{"compound": "ordered Mg0.5Zn0.5S0.5Se0.5", "space_group": "#156", "system": "(11-20) facet, 6.0 Å film", "method": "r²SCAN", "VBM depth below vacuum [eV]": 6.33}
{"compound": "BiSb5Se2Te7", "space_group": "Cm", "system": "sheet, 2 layers", "method": "rev-vdW-DF2", "remark": "doubtful", "VBM depth below vacuum [eV]": 5.19}
{"compound": "AlAs", "system": "(110) slab, about 12 Å thick", "method": "HSE06@PBE", "VBM depth below vacuum [eV]": 5.74}
{"compound": "AgBiSCl2", "space_group": "#63", "system": "(100) facet, 6.0 Å film", "method": "PBE", "VBM depth below vacuum [eV]": 6.13}
{"compound": "ordered NaBr0.5Cl0.5", "space_group": "#123", "system": "(110) facet, 14.4 Å film", "method": "r²SCAN+D3(BJ)", "VBM depth below vacuum [eV]": 6.86}
{"compound": "GaSe", "system": "free-standing 2D crystal, under +2% of biaxial strain in its plane", "method": "PBEsol", "VBM depth below vacuum [eV]": 5.78}
{"compound": "B4N3P", "space_group": "#8", "system": "(010) facet, 6.8 Å film", "method": "PBE", "VBM depth below vacuum [eV]": 5.68}
{"compound": "Cs2TeCl6", "space_group": "#225", "system": "(111) facet, 5.8 Å film", "method": "HSE06@PBE", "VBM depth below vacuum [eV]": 6.42}
{"compound": "AgP2", "space_group": "#14", "system": "(001) facet, 7.2 Å film", "method": "r²SCAN+D4", "VBM depth below vacuum [eV]": 5.09}
{"compound": "KO3Cl phase II", "space_group": "#160", "system": "(11-20) facet, 8.6 Å film", "method": "PBE", "VBM depth below vacuum [eV]": 6.49}
{"compound": "BiSb3Te6", "system": "sheet", "method": "SCAN", "VBM depth below vacuum [eV]": 5.04}
{"compound": "InGaO3 II", "system": "(10-10) facet, 11.4 Å film", "method": "PBEsol", "VBM depth below vacuum [eV]": 6.00}
{"compound": "Cu2O", "space_group": "#224", "system": "(111) facet, 5.0 Å film", "method": "HSE03", "VBM depth below vacuum [eV]": 5.95, "observed": "ionisation energy = 5.54 eV (cuprite, simple cubic, (111) face, 300 K, photoemission with 6 eV laser light)"}
{"compound": "LiNbO3", "space_group": "#15", "system": "(001) facet, 19.6 Å film", "method": "PBE0@PBE", "VBM depth below vacuum [eV]": 7.84}
{"compound": "3C-SiC", "space_group": "#216", "system": "(110) facet, 6.1 Å film, hydrogen-capped", "method": "PBE", "VBM depth below vacuum [eV]": 5.20}
{"compound": "GeSi5", "space_group": "#44", "system": "(010) facet, 5.8 Å film, hydrogen-capped", "method": "PBEsol", "VBM depth below vacuum [eV]": 4.71}
{"compound": "ordered Si0.5Ge0.5O2", "space_group": "#65", "system": "(010) facet, 6.2 Å film", "method": "LAK", "VBM depth below vacuum [eV]": 8.41}
{"compound": "SiGe", "space_group": "Pmna", "system": "(100) surface, 7.9 Å film, hydrogen-capped", "method": "PBE", "VBM depth below vacuum [eV]": 4.63}
{"compound": "InTe", "system": "Sb substituting for Te in a sheet, 1 in 18", "method": "PBEsol", "VBM depth below vacuum [eV]": 5.07}
{"compound": "rutile TiO2", "space_group": "#136", "system": "(001) facet, 5.8 Å film", "method": "r²SCAN", "VBM depth below vacuum [eV]": 7.13, "observed": "ionisation energy = 7.36 eV (single crystal, (001) face, photoelectron spectroscopy)"}
{"compound": "SnSiO4", "space_group": "Cmmm", "system": "(010) surface, 16.3 Å film", "method": "PBEsol", "VBM depth below vacuum [eV]": 7.20}
{"compound": "2H-AlN", "system": "(10-10) facet, 8.1 Å film", "method": "PBE", "VBM depth below vacuum [eV]": 5.61, "observed": "AlN (P63mc): ionisation energy = 9.5 eV (air-exposed epitaxial film, unchanged after sputter and anneal, synchrotron ARUPS)"}
{"compound": "CdIn2Se4", "space_group": "#121", "system": "(101) facet, 10.4 Å film", "method": "PBE", "VBM depth below vacuum [eV]": 5.54}
{"compound": "Ta2O5", "space_group": "#65", "system": "(010) facet, 19.5 Å film", "method": "PBEsol", "VBM depth below vacuum [eV]": 5.65}
{"compound": "BN", "space_group": "#42", "system": "free-standing 2D crystal, 5 layers", "method": "rev-vdW-DF2", "VBM depth below vacuum [eV]": 6.04}
{"compound": "InBAsP", "space_group": "#31", "system": "(100) facet, 5.5 Å film", "method": "PBEsol", "VBM depth below vacuum [eV]": 5.12}
{"compound": "HfSiC2", "space_group": "P63mc", "system": "(11-20) surface, 6.6 Å film", "method": "PBE", "VBM depth below vacuum [eV]": 3.68}
{"compound": "altaite (PbTe)", "system": "(110) facet, 11.4 Å film", "method": "PBEsol", "VBM depth below vacuum [eV]": 4.55, "observed": "PbTe (Fm-3m): ionisation energy = 4.9 eV (photoemission threshold)"}
{"compound": "zinc-blende InP", "space_group": "F-43m", "system": "(110) surface, 4.2 Å film", "method": "vdW-DF2", "VBM depth below vacuum [eV]": 5.49, "observed": "ionisation energy = 5.85 eV ((110) face, photoemission)"}
{"compound": "TaNbO5", "space_group": "#8", "system": "(010) facet, 3.9 Å film", "method": "PBEsol", "VBM depth below vacuum [eV]": 6.55}
{"compound": "brucite (MgH2O2)", "system": "free-standing 2D crystal, 1 layer", "method": "rev-vdW-DF2", "VBM depth below vacuum [eV]": 4.66}
{"compound": "ordered GaTe0.5Se0.5", "space_group": "#8", "system": "free-standing 2D crystal, 2 layers", "method": "r²SCAN+D3(BJ)", "remark": "doubtful", "VBM depth below vacuum [eV]": 5.27}